First-principles data

Calculations on LiBa2AgP2 (space group P-6m2) with DFT (PBEsol) yield a lattice constant a of 4.459 Å, a lattice constant c of 8.729 Å, a density of 4.987 g/cm³ and a mean distance to the nearest neighbour of 2.838 Å. Calculations on orthorhombic barium metasilicate (-1.2% equibiaxial strain in (100)) with r2SCAN meta-GGA yield a lattice constant a of 4.622 Å, a lattice constant b of 5.550 Å, a lattice constant c of 12.33 Å, a density of 4.484 g/cm³, a mean distance to the nearest neighbour of 1.814 Å and a shortest distance from Si to its first shell of neighbours of 1.599 Å. Experiment gives BaSiO3 (P212121) a = 4.58, b = 5.611, c = 12.431 Å (XRD, on the paper's own axes). Experiment gives unstrained BaSiO3 (P212121) a density of 4.4 g/cm³ (given as specific gravity). Calculations on WTiV₂O₈ (space group #8) with r2SCAN meta-GGA yield a lattice constant a of 12.28 Å, a lattice constant b of 3.860 Å, a lattice constant c of 6.436 Å, a density of 5.244 g/cm³, a mean distance to the nearest neighbour of 1.865 Å and a β of the conventional cell of 106.7 °. Calculations on ordered InAs₀.₂Sb₀.₈ (space group #160) with r2SCAN meta-GGA yield a lattice constant a of 4.576 Å, a lattice constant c of 56.02 Å, a density of 5.571 g/cm³ and a mean distance to the nearest neighbour of 2.778 Å. Calculations on HfZr₂In (space group #123) with r2SCAN meta-GGA yield a lattice constant a of 4.453 Å, a lattice constant c of 4.436 Å, a density of 8.982 g/cm³ and a mean distance to the nearest neighbour of 3.143 Å. With r2SCAN meta-GGA, we obtain for Zr₃CN₂ (space group #187) a lattice constant a of 3.221 Å, a lattice constant c of 16.59 Å, a density of 6.988 g/cm³ and a mean distance to the nearest neighbour of 2.288 Å. With DFT (PBEsol), we obtain for FeNi₆Ge (space group #123) (uniaxial strain ∥ [001]: -0.8%) a lattice constant a of 3.524 Å, a lattice constant c of 6.943 Å, a density of 9.255 g/cm³, a mean distance to the nearest neighbour of 2.463 Å, a shortest distance from Ge to its first shell of neighbours of 2.492 Å and a longest distance from Ge to its first shell of neighbours of 2.494 Å. Calculations on HfSc5Ru8In2 (space group P2/m) with r2SCAN meta-GGA yield a lattice constant a of 7.816 Å, a lattice constant b of 4.530 Å, a lattice constant c of 7.851 Å, a density of 9.141 g/cm³, a mean distance to the nearest neighbour of 2.741 Å and a β of the conventional cell of 109.6 °.